With HSE06, we obtain for chalcopyrite MgSnAs₂ a calculated E_gap of 1.24 eV.
Calculations on yttrium scandium nitride (YSc₂N) (R3̄m) with MS-PBEl yield a DOS within ~0.2 eV of E_F of 1.169 states/eV per atom and a ⟨v_F⟩ of 1.892 10⁵ m/s.
Calculations on Ag2MgHgF6 (R-3) with PBEsol yield an average volume per atom of 13.6 A^3/atom.
With r2SCAN, we obtain for GaAl₂P₂As (P3m1) (uniaxially strained by +2% along [112̄0], zero transverse strain) a mean nearest-neighbour (NN) spacing of 2.388 Å, a shortest bond length from Ga to its first coordination sphere of 2.394 Å and a maximum first-shell bond length around gallium of 2.460 Å.
With r2SCAN, we obtain for AlN (F-43m) (+3% uniaxial strain along [001]) an average volume per atom of 10.5 A^3/atom. In the lab, unstrained AlN (P63mc) shows a volume of 10.43 Å³/atom (diffraction).
With PBEsol, we obtain for BaZnInSn intermetallic (R3m) (remark: without LO-TO splitting) a highest-frequency Γ mode without LO–TO splitting of 152 cm-1.
Calculations on Zr2TiN3 (Immm) with HSE06 yield an E_f of -1.79 eV atom⁻¹.
Calculations on osmium arsenide (Os₃As₂) (P3̄m1) (under +1.5% shear between [0001] and [112̄0]) with r2SCAN yield a mean nearest-neighbour (NN) spacing of 2.440 Å, a shortest bond length from As to its first coordination sphere of 2.397 Å and a maximum first-shell bond length around arsenic of 2.640 Å.
Calculations on Cd₃Zn₂S₄Se (R3m) with r2SCAN+D3(BJ)-ATM yield an E_f of -0.86 eV atom⁻¹.
Calculations on TaPdCu (P-6m2) with r2SCAN+rVV10 yield a resistivity–mean free path product in the basal plane of 9.215 10⁻¹⁶ Ω m² and a ρλ along the c-axis of 6.327 10⁻¹⁶ Ω m².
Calculations on HfZrCu (P4/mmm) with PET-OMat-S (machine-learned potential) yield an average volume per atom of 19.1 A^3/atom.
Calculations on cadmium arsenide (CdAs₂) (I4₁22) (-1.6% axial strain in the [001] direction) with PBEsol yield an average volume per atom of 24.5 A^3/atom.
Calculations on TiIr7 (Fm-3m) (-1% biaxial strain in the (001) plane) with PBEsol yield an average volume per atom of 13.9 A^3/atom.
With RS-DDH, we obtain for CaB₂SiO₆ (R3̄) (biaxial ε_∥ = -1%, (112̄0) plane) a calculated E_gap of 9.42 eV.
With SevenNet-l3i5 (machine-learned potential), we obtain for barium magnesium germanide (BaMgGe) (P4/nmm) an average volume per atom of 30.0 A^3/atom. In the lab, it shows a volume of 28.42 Å³/atom (diffraction).
Calculations on Li₃CeBi₂ intermetallic (P3̄m1) with PET-OMat-S (machine-learned potential) yield a minimum optical phonon frequency ω_min at the Γ point (imaginary modes negative) of 61.53 cm-1.
With HSE06, we obtain for PbSiO₄ (P222₁) a calculated E_gap of 3.04 eV.
With r2SCAN, we obtain for cadmium zinc telluride (Cd₃ZnTe₄) (Pmm2) a minimum optical phonon frequency ω_min at the Γ point (imaginary modes negative) of 33.48 cm-1.
With GLLB-SC, we obtain for HfTiSi2S8 (I-4m2) a hole conductivity effective mass (directional harmonic mean) of 1.040 m_e.
With LDA, we obtain for rubidium niobium oxide (Rb₃NbO₄) (Imm2) a calculated min. direct gap of 3.091 eV.
Calculations on L12 FePd₃ with r2SCAN+rVV10 yield a DOS within ~0.2 eV of E_F of 0.580 states/eV per atom, a spin polarization near E_F of -52.57 % and a largest atomic spin magnetic moment of 3.501 μB. In the lab, it shows an ordered moment of 2.7 μB (Cu3Au type, for Fe).
With r2SCAN, we obtain for cubic BaFeO3 (Pm-3m) (remark: doubtful) a minimum optical phonon frequency ω_min at the Γ point (imaginary modes negative) of 49.23 cm-1.
Calculations on orthorhombic SiS2 (Ibam) with PBEsol+D3(BJ) (remark: doubtful: it relaxed to a cell whose proportions differ from the given one's by over 8%; without LO-TO splitting) yield a highest-frequency Γ mode without LO–TO splitting of 617 cm-1. Experimentally, SiS2 (Ibam) has a highest zone-centre phonon of 630 cm⁻¹ (bulk chain structure of edge-sharing tetrahedra, Raman).
With PBEsol, we obtain for strontium copper fluoride (SrCuF₄) (I4/mcm) an average volume per atom of 14.0 A^3/atom. In the lab, SrCuF4 (I4/mcm) shows a volume of 14.16 Å³/atom (diffraction).
With r2SCAN, we obtain for Heusler LuCu2In (Fm-3m) a DOS within ~0.2 eV of E_F of 0.316 states/eV per atom, a ⟨v_F⟩ of 7.496 10⁵ m/s, an unscreened plasma energy averaged over polarisation directions of 5.339 eV and a mean ρ_0 × λ over crystal directions of 13.39 10⁻¹⁶ Ω m².
With PBEsol, we obtain for potassium strontium tin telluride (K₂SrSnTe₄) (I4̄2m) (remark: without LO-TO splitting) a highest-frequency Γ mode without LO–TO splitting of 175 cm-1.
With HISS, we obtain for rock-salt YN (Fm-3m) (+1.5% uniaxial strain along [001]) a calculated min. direct gap of 2.096 eV, a ΔE vs. the undeformed cell of 2.947 meV per atom and a uniaxial stress σ (positive in tension) of 4.230 GPa. Measurements on unstrained YN (Fm-3m) find a smallest direct gap of 1.45 eV (powder, optical absorption edge).
With r2SCAN+D3(BJ), we obtain for Hf₂ZrS₃Se₃ (P3m1) (external pressure of 1 GPa) a calculated E_gap of 0.54 eV.
With PBEsol, we obtain for brownmillerite Ba₂In₂O₅ (biaxial ε_∥ = +2%, (001) plane) a ΔE vs. the undeformed cell of 7.294 meV per atom and an average in-plane normal stress (+ tensile, − compressive) of 3.394 GPa.
Calculations on cesium lithium palladium hydride (CsLiPdH₂) (I4mm) with r2SCAN yield an E_f of -0.23 eV atom⁻¹.
With PBEsol, we obtain for InAl₄P₄Sb (R3m) (+3% axial strain in the [112̄0] direction) an average volume per atom of 23.3 A^3/atom.
With LDA, we obtain for Rh₂CuPb intermetallic (Fm3̄m) a DOS within ~0.2 eV of E_F of 0.407 states/eV per atom and a ⟨v_F⟩ of 5.048 10⁵ m/s.